[DFT-PBE] copper tin phosphide CuSn2P2 in R-3m, No. 166: mean atomic volume = 20.4 Å³ per atom
[DFT-HSE06] cesium potassium copper phosphide CsKCu4P2 in R3m, No. 160: mean atomic volume = 27.7 Å³ per atom
[r2SCAN+U] neodymium nickel platinum oxide Nd2NiPtO6 in P21/c, No. 14: mean atomic volume = 12.2 Å³ per atom
[r2SCAN+rVV10] sodium lithium sulfide NaLiS in P4/nmm, No. 129: mean atomic volume = 17.2 Å³ per atom
[DFT-r2SCAN] PdHg2Pb2 intermetallic in P4/mnc, No. 128, non-spin-polarized: mean atomic volume = 25.5 Å³ per atom
[r2SCAN+D4] PtIBr in Pc, No. 7: mean atomic volume = 29.1 Å³ per atom
[DFT-PBE] CuBe3 intermetallic in R3m, No. 160: mean atomic volume = 8.8 Å³ per atom
[DFT-r2SCAN] Zr3PdPt2Sn3 in P3m1: mean atomic volume = 21.6 Å³ per atom
[DFT-PBE] LiTa3B6 in Amm2: mean atomic volume = 10.9 Å³ per atom
[r2SCAN+rVV10] BiCdO2Cl in Cmcm: mean atomic volume = 17.7 Å³ per atom [measured: BiCdO2Cl (P21/m): volume 18.65 Å³/atom (293 K, diffraction)]
[r2SCAN+D4] Mo2Te3S in P-1, No. 2: mean atomic volume = 24.7 Å³ per atom
[DFT-r2SCAN] Li3Y2AsP2 in R3m: mean atomic volume = 18.2 Å³ per atom